Computed values

Formula & Space group & Theory & Calculated energy band gap [eV] & measured \\
\hline
hexagonal Al₃NbTi₅ & P6₃/mmc, #194 & DFT (r2SCAN) & 0.00 & - \\
tetragonal Sn₂ThO₄ & I4/mmm, #139 & hybrid DFT (HSE06) & 2.05 & - \\
orthorhombic TaTlS₃ & Pnma, #62 & hybrid DFT (HSE06) & 1.54 & band gap = 0.78 eV (chain structure of edge-sharing double octahedra, powder, optical measurement) \\
tetragonal Cd₅OS₄ & I4̄m2, #119 & hybrid DFT (HSE06) & 1.74 & - \\
Nb3S4 & P63/m & r2SCAN+rVV10 & 0.00 & band gap = 0 eV (a metal, no gap) \\
stannite-type ZnCu₂GeS₄ & - & hybrid DFT (HSE06) & 1.64 & band gap = 2.25 eV (stannite, 300 K, direct) \\
Cu2HgHfTe4 & P31 & HSEsol & 1.95 & - \\
orthorhombic TaCuRb₂S₄ & Fddd, #70 & HSEsol & 3.40 & - \\
tetragonal Ru₄SrCsAs₄ & P4/mmm, #123 & DFT-PBEsol & 0.00 & - \\
tetragonal Mg₂SbN₃ & P4₂/mnm, #136 & r2SCANh & 2.66 & - \\
cubic TlCsGe₂Br₆ & Fm3̄m, #225 & HSEsol & 0.69 & - \\
orthorhombic LiBF₄ & Cmcm, #63 & DFT-PBE & 8.56 & - \\
MgMn4Se5 & P63/mmc & hybrid DFT (HSE06) & 2.19 & - \\
monoclinic ZnC₂O₄ & C2/m, #12 & hybrid DFT (HSE06) & 3.81 & - \\
Ba4ZnS5 & C2/m & hybrid DFT (HSE06) & 2.95 & - \\
monoclinic FeMnF₆ & C2/c, #15 & r2SCAN+U & 1.64 & - \\